Calculated properties

Compound	Symmetry	System	expt.	Theory	Remark	Result
LiPd7	Fm-3m	Ga substituting for Li, 1 in 4	-	PBE	doubtful: it includes the strain energy of another functional's geometry	substitution energy -0.5 eV
rhombohedral Ti2CN	R-3m	neutral interstitial O atom (O(i)), 28-atom host supercell	-	LDA	-	density of electronic states g(E) within roughly 0.4 eV on either side of the Fermi level 0.299 states/eV per atom
tetragonal Fe2RhCo (110)	P4/mmm	6.1 Å thin film	-	PW91	-	density of electronic states g(E) within roughly 0.2 eV on either side of the Fermi level 0.677 states/eV per atom; spin polarization around the Fermi energy -52.45 %; maximum local spin moment 3.093 Bohr magnetons
CaMgSi	Pnma	neutral Si vacancy, 24-atom cell, from the pure elements	-	SevenNet-l3i5 (machine-learned potential)	-	formation enthalpy 1.6 eV
Si3CGe2	Cm	-	-	PBEsol	-	cell length a 12.12 Å; unit cell dimension b 3.596 Å; c 10.35 Å
hexagonal AuAg3 (0001)	P63/mmc	9.4 Å thin film	-	revPBE	-	computed Eg 0.0 eV
orthorhombic ordered W0.5Mo0.5O3	Pmc21	-	-	r2SCAN+rVV10	-	V/N 12 Å3/atom
Y2O3	Pbcn	-	Y2O3 (Ia-3): volume = 14.81 Å³/atom (diffraction)	PET-MAD-S 1.6 (machine-learned potential)	-	V/N 14 Å3/atom
trigonal potassium hexafluorotitanate(IV) (K2TiF6)	P-3m1	neutral F-site vacancy (VF), relative to the pure elements, supercell of 27 atoms	-	PBEsol	-	formation enthalpy 5.1 eV
tetragonal CeCu2Ge2	I4/mmm	Bi at the Ge position (BiGe), dopant: Bi, 10%	-	PBEsol	-	density of electronic states g(E) within roughly 0.4 eV on either side of the Fermi level 1.173 states/eV per atom; spin polarization around the Fermi energy 55.64 %; net spin magnetisation per cell 3.227 Bohr magnetons; maximum local spin moment 0.596 Bohr magnetons
monoclinic ordered Ta1.5Nb0.5O5	Pm	neutral O-site vacancy (VO) (site 8 of 10), relative to the pure elements, supercell of 28 atoms	-	PBEsol	-	formation enthalpy 6.2 eV
cubic cadmium(II) selenide (CdSe)	Fm-3m	(001) face, 14.2 Å thin film	-	AM05	-	workfunction 4.9 eV
orthorhombic CSi2 (110)	Imma	5.1 Å thin film	-	PBE	-	ionization potential 4.2 eV
monoclinic ordered In0.75Al0.25P (010)	Cm	4.1 Å thin film	-	r2SCAN+rVV10	-	electron affinity 3.6 eV
rhombohedral ordered MgS0.5Se0.5	R-3m	-	-	mBJ	-	directionally averaged hole effective mass (harmonic mean) 0.509 m₀
cubic MoRu2Al	Fm-3m	Ga at the Al position (GaAl), 1/8 substitution	-	r²SCAN	-	density of electronic states g(E) within roughly 0.4 eV on either side of the Fermi level 0.747 states/eV per atom
monoclinic ordered Zr0.5Ti0.5Ge0.5Si1.5 (100)	C2	4.3 Å thin film	-	PBEsol	-	avg. NN distance rNN 2.511 Å; z_max − z_min of the slab's atomic positions 2.815 Å; closest atom–atom distance 2.438 Å
tetragonal FePt2Ni	P4/mmm	Al at the Ni position (AlNi), dopant: Al, 25%	-	rSCAN	-	density of electronic states g(E) within roughly 0.4 eV on either side of the Fermi level 0.750 states/eV per atom; spin polarization around the Fermi energy -52.68 %; net spin magnetisation per cell 17.38 Bohr magnetons; maximum local spin moment 3.261 Bohr magnetons
cubic ZrPtSn (110)	F-43m	11.3 Å thin film	-	PBE	-	workfunction 4.1 eV
Bi4Se3Te3	Cm	Sb substituting for Bi (site 3 of 4), 1 in 12	-	HSE06	-	computed largest gap near EF 0.461 eV; computed energy gap between occupied and unoccupied states 0.461 eV
tetragonal Mn2ZnAl (110)	P4/mmm	3.9 Å thin film	-	PBE	-	surface energy σ 1.7 J m⁻²
tetragonal ordered Ta0.5Nb0.5C	P4/mmm	-	-	r2SCAN+SOC	doubtful	density of electronic states g(E) within roughly 0.4 eV on either side of the Fermi level 0.322 states/eV per atom
monoclinic ordered Al0.25In0.75P0.5As0.25Sb0.25	Cm	-	-	PBEsol	-	V/N 27 Å3/atom
cubic FeMo	Pm-3m	-	-	LDA	-	density of electronic states g(E) within roughly 0.4 eV on either side of the Fermi level 1.200 states/eV per atom; spin polarization around the Fermi energy 34.15 %; maximum local spin moment 1.763 Bohr magnetons